With r2SCAN, we obtain for Rb2PdAgF6 (space group I4/mmm) (-3% uniaxial strain along [001]) a mean atomic volume of 16.2 Å3/atom.
Calculations on PbGe$_{3}$Si$_{2}$N$_{8}$ (space group Pm) (-3.6% uniaxial strain along [010]) with PET-MAD-S 1.6 (machine-learned potential) yield a mean atomic volume of 12.2 Å3/atom.
Calculations on PbCdSSe (space group R3m) (-1.5% biaxial strain in the (0001) plane) with r2SCAN+rVV10 yield a mean atomic volume of 24.0 Å3/atom.
Calculations on ordered Ta$_{0.5}$Nb$_{0.5}$As$_{0.5}$P$_{0.5}$ (space group Pc) (+0.8% biaxial strain in the (010) plane) with MACE-MPA-0 (machine-learned potential) yield a mean atomic volume of 16.7 Å3/atom.
With PBEsol, we obtain for Cs$_{2}$SnI$_{6}$ (space group Fm$\bar{3}$m) (-0.75% biaxial strain in the (001) plane) a mean atomic volume of 42.6 Å3/atom. Experiment gives unstrained Cs2SnI6 (Fm-3m) a volume of 43.67 Å³/atom (293 K, diffraction).
With PET-OMat-S (machine-learned potential), we obtain for D022 TaAl$_{3}$ a mean atomic volume of 16.0 Å3/atom. Measurements on TaAl3 (I4/mmm) find a volume of 15.75 Å³/atom (293 K, diffraction).
With r2SCAN, we obtain for Mg4Zn3O7 (space group R-3m) (+1.2% biaxial strain in the (0001) plane) a mean atomic volume of 9.6 Å3/atom.
Calculations on Al$_{7}$P$_{6}$As (space group Cm) with PET-MAD-S 1.6 (machine-learned potential) yield a mean atomic volume of 20.8 Å3/atom.
With PET-OMat-S (machine-learned potential), we obtain for CoAgCu$_{2}$ (space group Pmm2) (+0.8% uniaxial strain along [001]) a mean atomic volume of 13.3 Å3/atom.
Calculations on Ba4Ti3O10 (space group Cmce) with MACE-MPA-0 (machine-learned potential) yield a mean atomic volume of 14.3 Å3/atom.
With SevenNet-l3i5 (machine-learned potential), we obtain for hexagonal BaTiS3 (space group P63/mmc) a mean atomic volume of 23.5 Å3/atom. Experiment gives BaTiS3 (P63/mmc) a volume of 22.92 Å³/atom (diffraction).
Calculations on IrCuAl$_{6}$ (space group P$\bar{6}$m2) with PET-OMat-S (machine-learned potential) yield a mean atomic volume of 15.7 Å3/atom.